Li7Mg (space group P-6m2, #187); DFT (PBEsol) (remark: without LO-TO splitting); highest optical phonon frequency at Γ: 326 cm⁻¹
TaTi2CoSi4 (space group Pmmm, #47); PET-OMat-S (machine-learned potential) (remark: without LO-TO splitting); highest optical phonon frequency at Γ: 428 cm⁻¹
KYS2 (space group R-3m), -3% biaxial strain in the (0001) plane; DFT (PBE) (remark: without LO-TO splitting); highest optical phonon frequency at Γ: 279 cm⁻¹
CoNiSi4 (space group P4/mmm, #123); DFT (PBEsol) (remark: without LO-TO splitting); highest optical phonon frequency at Γ: 433 cm⁻¹
K2NaAlF6 (space group Fm-3m), +2% biaxial strain in the (111) plane; r2SCAN meta-GGA (remark: without LO-TO splitting); highest optical phonon frequency at Γ: 579 cm⁻¹ [measured: unstrained K2NaAlF6 (Fm-3m): highest zone-centre phonon 590 cm⁻¹ (infrared band)]
SnWO5 (space group Amm2); SevenNet-0 (machine-learned potential) (remark: without LO-TO splitting); highest optical phonon frequency at Γ: 851 cm⁻¹
BaTiO2S (space group Pmm2, #25), -0.8% biaxial strain in the (010) plane; MACE-MPA-0+D3(BJ) (machine-learned potential) (remark: without LO-TO splitting); highest optical phonon frequency at Γ: 703 cm⁻¹
CuAu-ordered InGaP2 (space group P-4m2), +1.5% uniaxial strain along [110]; GFN1-xTB (tight binding) (remark: without LO-TO splitting); highest optical phonon frequency at Γ: 333 cm⁻¹ [measured: unstrained InGaP2 (alloy, F-43m): highest zone-centre phonon 372 cm⁻¹ (infrared transmission)]
TiZr2NbSi8 (space group Pmm2, #25); MACE-MPA-0 (machine-learned potential) (remark: without LO-TO splitting); highest optical phonon frequency at Γ: 449 cm⁻¹
TiGe2O6 (space group C222, #21), on the lattice of TiSi2O6; DFT (PBE) (remark: doubtful; without LO-TO splitting); highest optical phonon frequency at Γ: 1069 cm⁻¹
YSc2N3 (space group Immm, #71), at 6 GPa; r2SCAN meta-GGA (remark: without LO-TO splitting); highest optical phonon frequency at Γ: 575 cm⁻¹
ordered In1.5Al0.5O3 (space group R3, #146), -1.2% biaxial strain in the (0001) plane; DFT (PBEsol) (remark: without LO-TO splitting); highest optical phonon frequency at Γ: 642 cm⁻¹
Ga5AlN6 (space group R3); PET-OMat-S (machine-learned potential) (remark: without LO-TO splitting); highest optical phonon frequency at Γ: 672 cm⁻¹
Heusler MnRh2Ge; SevenNet-0 (machine-learned potential) (remark: without LO-TO splitting); highest optical phonon frequency at Γ: 215 cm⁻¹
SrCl2 (space group Pnnm); PET-OMAD-S (machine-learned potential) (remark: without LO-TO splitting); highest optical phonon frequency at Γ: 230 cm⁻¹
RuPdSi2 (space group P2_1, #4); SevenNet-l3i5 (machine-learned potential) (remark: without LO-TO splitting); highest optical phonon frequency at Γ: 339 cm⁻¹